First-principles data

PET-OMAD-S (machine-learned potential) predicts that the zinc lutetium sulfide ZnLu2S4 (Fd-3m, No. 227) has a formation energy of -1.55 eV/atom.
GGA-PBEsol predicts that the potassium aluminum zirconium oxide KAlZr2O6 (Amm2, No. 38) has a lattice constant a of 7.247 Å, a lattice constant b of 5.680 Å, a lattice constant c of 8.748 Å, a density of 3.177 g/cm³ and a mean distance to the nearest neighbour of 1.962 Å.
GGA-PBE gives ordered Y3Sc0.5Ga0.5N4 (C2/m, No. 12) ([001] axis strained uniaxially by -1%) a longest distance from Y to its first shell of neighbours of 2.448 Å and a mean transverse strain of 0.234 %.
GGA-PBE gives ordered Si0.5Ge0.5 (P-3m1, No. 164) (biaxially strained by +3% in the (0001) plane) a strain normal to the (0001) plane of -0.804 %.
PBE+D3(BJ) gives the tantalum tungsten molybdenum sulfide TaWMo2S8 (Imm2, No. 44) (biaxially strained by +2.4% in the (010) plane) a volume of 18.4 Å³/atom.
GGA-PBEsol predicts that ordered Sc0.5Al0.5N (P3m1, No. 156) has a density of 3.391 g/cm³, a mean distance to the nearest neighbour of 1.951 Å, a lattice constant a of 3.305 Å, a lattice constant c of 10.35 Å and a mean distance from the Sc site to its 4 nearest neighbours of 2.048 Å.
GGA-PBE predicts that ordered TiSi0.5Ge0.5 (Pmmm, No. 47) (biaxially strained by -0.5% in the (001) plane) has a volume of 15.4 Å³/atom.
GGA-PBEsol predicts that ordered W0.75Mo0.25Si2 (P2/m, No. 10) has a shortest distance from W to its first shell of neighbours of 2.601 Å and a longest distance from W to its first shell of neighbours of 2.619 Å.
In the lab, GaTe (C2/m) shows a formation enthalpy of -78 kJ/mol (298 K, calorimetry). rev-vdW-DF2 predicts that GaTe (P63/mmc) has a formation energy of -0.14 eV/atom.
AM05 gives Ni (Fm-3m) (no spin) (remark: doubtful: it includes the strain energy of another functional's geometry) an energy relative to the ferromagnetic start of 45.12 meV per Ni atom.
PW91 predicts that an atomically thin sheet of SnSSe (remark: doubtful) has an ionization energy of 6.15 eV.
EAM (force field) gives the Ti-Co-Al compound TiCoAl2 (I4/mmm, No. 139) (remark: doubtful: it relaxed to a cell whose proportions differ from the given one's by over 8%) a lowest optical phonon at the zone centre (negative if imaginary) of 138.0 cm⁻¹.
GGA-PBEsol gives the tungsten palladium nickel silicide WPd2NiSi2 (P3m1, No. 156) a formation energy of -0.29 eV/atom.
PBE0@PBE predicts that the lithium hafnium oxide Li8HfO6 (R-3, No. 148) has a theoretical band gap of 8.08 eV.
MS2 gives ordered Na0.75Li0.25I (P-43m, No. 215) a volume of 41.1 Å³/atom.
GGA-PBE gives ordered PbS0.2Se0.8 (Immm, No. 71) ([001] axis strained uniaxially by +2.4%) a hole mass (harmonic mean over directions) of 0.141 m_e, an energy relative to the unstrained cell of 2.873 meV/atom and a uniaxial stress, positive in tension of 1.315 GPa.
SevenNet-0 (machine-learned potential) gives the Sr-Mn-Zn-Sn compound Sr2Mn2ZnSn3 (I4mm, No. 107) a shear modulus (Hill average) of 15.00 GPa, a Young's modulus (Hill average) of 38.06 GPa, an elastic constant C11 of 50.08 GPa, an elastic constant C12 of 21.01 GPa, an elastic constant C13 of 17.36 GPa and an elastic constant C33 of 38.34 GPa.
Experiment gives RbI (Fm-3m) at ambient pressure an optical gap of 5.7 eV (lowest absorption peak). GW (G₀W₀@PBE) predicts that NaCl-type rubidium iodide (at 1 GPa) has a theoretical band gap of 5.97 eV.
When WN (phase not stated) is measured, the Young's modulus is 390 GPa (single crystal). MACE-MPA-0 (machine-learned potential) predicts that WN (P63mc) has a shear modulus (Hill average) of 81.98 GPa, a Young's modulus (Hill average) of 219.1 GPa and an energy relative to the WC type structure of 94.67 meV/atom.
As measured, BaZrO3 (Pm-3m) has a formation enthalpy of -423.2 kcal/mol, or -3.67 eV/atom (298 K). GGA-PBE gives cubic perovskite barium zirconium oxide a formation energy of -3.29 eV/atom.
When GaN (P63mc) is measured, the volume is 11.52 Å³/atom (diffraction). r²SCAN gives gallium mononitride (R-3m, No. 166) a volume of 12.0 Å³/atom.
GGA-PBE predicts that the W-Cu-Al compound W2CuAl5 (P4/mmm, No. 123) (biaxially strained by +1.6% in the (110) plane) (remark: doubtful) has a density of states within about 0.2 eV of the Fermi level of 0.129 states/eV per atom and a mean in-plane stress, positive in tension of 5.793 GPa.
GGA-PBE gives Cs2PdI2F4 (C2/m) (-1% uniaxial strain along [010]) (remark: doubtful: the cell may not be fully relaxed) a volume of 31.9 Å³/atom.
GW (G₀W₀@PBE) gives lutetium(III) fluoride (P-3m1, No. 164) (remark: doubtful: a single step from semilocal orbitals may not be sound here) a theoretical smallest direct gap of 7.547 eV.
Experimentally, unstrained NiS2 (Pa-3) has a volume of 15.24 Å³/atom (135 K, diffraction). PET-MAD-S 1.6 (machine-learned potential) gives vaesite (nickel disulphide) (biaxially strained by +2% in the (001) plane) a volume of 14.9 Å³/atom.
GGA-PBE gives ordered Sn0.5Si0.5O2 (Cmmm, No. 65) ([001] axis strained uniaxially by -0.5%) a lattice constant a of 6.342 Å, a lattice constant b of 6.511 Å, a lattice constant c of 2.964 Å, a density of 5.719 g/cm³, a mean distance to the nearest neighbour of 1.853 Å and a shortest distance from O to its first shell of neighbours of 1.779 Å.
LDA gives the tantalum molybdenum rhenium sulfide TaMo2ReS8 (Pmm2, No. 25) a hole mass (harmonic mean over directions) of 0.711 m_e.
GGA-PBEsol gives the iron cobalt boride FeCoB2 (Pmc21, No. 26) (biaxially strained by -1.2% in the (001) plane) a lattice constant a of 2.969 Å, a lattice constant b of 3.862 Å, a lattice constant c of 5.267 Å, a density of 7.499 g/cm³, a mean distance to the nearest neighbour of 1.934 Å and a shortest distance from Fe to its first shell of neighbours of 2.061 Å.
revTPSS gives TaIrAl2 (I-4m2) (-1.2% uniaxial strain along [110]) a density of states at the Fermi level of 0.556 states/eV per atom and a mean Fermi velocity of 3.558 10⁵ m/s.
B3LYP predicts that MoSeTe (P-6m2) (-1% biaxial strain in the (0001) plane) has a theoretical band gap of 1.42 eV.
Experiment gives PbSnO3 (Fd-3m) a band gap of 2.8 eV (powder, UV-vis diffuse reflectance). GW (G₀W₀@PBE) gives lead metastannate (Amm2, No. 38) a theoretical smallest direct gap of 2.891 eV.
r²SCAN gives the strontium scandium niobium oxide Sr2ScNbO6 (P4/mmm, No. 123) (remark: doubtful) a hole mass (harmonic mean over directions) of 1.553 m_e.